Calculated properties

With GGA-PBEsol, we obtain for rhombohedral Ta2Si3C5 (No. 160) a density of states N(E) averaged over approximately E_F ± 0.4 eV of 0.301 states/eV per atom.
Calculations on RuAl (R-3m) with GGA-PBE yield a computed E_gap of 0.00 eV. Experiment gives RuAl (Pm-3m) a band gap of 0 eV (metallic, no gap).
With r²SCAN, we obtain for GaInO3 (R3c) a unit-cell parameter a of 5.265 Å, a lattice parameter c of 13.82 Å, a density of 6.982 g/cc, an average nearest-neighbor distance of 1.980 Å and a smallest interatomic separation of 1.946 Å.
Calculations on IrRu (C2/m) with GGA-PBEsol yield a formation energy per atom of -0.04 eV/atom.